{"compound": "intermetallic Ti3Ru4Al(100) surface", "space_group": "I4/mmm", "system": "10.7 Å thick", "method": "hybrid DFT (HSE06)", "density of states N(E) averaged over approximately EF ± 0.2 eV [states/eV per atom]": 0.358}
{"compound": "titanium gallium carbide (Ti5Ga2C3)", "space_group": "R-3m", "system": "neutral antisite Ga on the C sublattice (site 2 of 2), pure-element reservoirs, 40-atom supercell", "method": "DFT-PBEsol", "defect formation energy [eV]": 4.96}
{"compound": "Sc4RhPd2Au", "space_group": "R-3m", "system": "neutral Pd-on-Au antisite, 32-atom cell", "method": "hybrid DFT (HSE06)", "density of states N(E) averaged over approximately EF ± 0.4 eV [states/eV per atom]": 0.484}
{"compound": "orthorhombic perovskite MgTiO3", "method": "DFT (r2SCAN)", "mean atomic volume [A^3/atom]": 9.8, "expt.": "MgTiO3 (R-3): volume 10.25 Å³/atom (diffraction)"}
{"compound": "Rb2PdCl3I", "space_group": "Amm2", "method": "DFT-PBEsol", "calculated largest energy gap near the Fermi level [eV]": 1.731, "calculated ε(lowest unoccupied) − ε(highest occupied) [eV]": 1.117}
{"compound": "intermetallic TiNbNi", "space_group": "Ima2", "method": "PET-OMat-S (machine-learned potential)", "lowest zone-centre optic mode frequency (negative when imaginary) [cm^-1]": 114.7}
{"compound": "Mg2HfTi3O10", "space_group": "Cm", "method": "DFT-PBEsol", "remark": "doubtful", "mh* (harmonic average over directions) [m₀]": 1.068}
{"compound": "Te3As4", "space_group": "R-3m", "system": "P substituting for As (3-fold site), 1 in 16", "method": "HSE06+D3(BJ)", "ΔE_sub [eV]": 0.32}
{"compound": "CdZn3Te4", "space_group": "Pmm2", "system": "neutral Zn vacancy (site 1 of 2), 32-atom cell, from the pure elements", "method": "hybrid DFT (HSE06)", "remark": "doubtful: it includes the strain energy of another functional's geometry", "defect formation energy [eV]": 3.28}
{"compound": "Y6MgZn3Ga2", "space_group": "Cm", "method": "hybrid DFT (HSE06)", "calculated energy gap [eV]": 0.00}
{"compound": "Y8SiBi3Te4", "space_group": "R-3m", "system": "neutral vacant Y site (next to 2 Bi, 1 Si and 3 Te), pure-element reservoirs, 32-atom supercell", "method": "MACE-MPA-0 (machine-learned potential)", "defect formation energy [eV]": 2.04}
{"compound": "CaMgAgInSe4", "space_group": "I-4", "method": "DFT (r2SCAN)", "calculated energy gap [eV]": 1.72}